Calculated properties

According to HSE06@PBE, a 2D slab of GeSiP2 (Cm) (layer count 3) has a theoretical smallest direct gap of 1.050 eV. At the HSE06+D3(BJ) level, Al4P3As(11-20) surface (R3m) (5.9 Å thick layer) shows a theoretical smallest direct gap of 1.042 eV. According to PW91, chalcostibite copper antimony disulphide(100) surface (9.2 Å thick layer) has a theoretical smallest direct gap of 0.434 eV. Experiment gives bulk CuSbS2 (Pnma) a smallest direct gap of 1.6 eV (300 K, optical absorption). According to vdW-DF-C09, a 2D slab of W2S3Te (Pmc2_1) (layer count 2) has a theoretical smallest direct gap of 0.808 eV. At the HSEsol level, a (110)-oriented film of ScAlN2 (thickness ≈ 8 Å, indexed as {100} in the underlying cubic cell, Lu substituted for the outermost Sc) shows a theoretical smallest direct gap of 1.579 eV. According to PBE0@PBE, Li2NbBiO6(11-20) surface (R-3) (7.9 Å thick layer) has a theoretical smallest direct gap of 3.116 eV. At the HSE06 level, GaAlPSb(11-20) surface (P3m1) (8.2 Å thick layer) shows a theoretical smallest direct gap of 1.934 eV. At the PBE level, the (110) surface of PbSnO3 (Cmcm) (12.4 Å film) shows a theoretical smallest direct gap of 1.787 eV. Measurements on bulk PbSnO3 (Fd-3m) find a band gap of 2.8 eV (powder, UV-vis diffuse reflectance).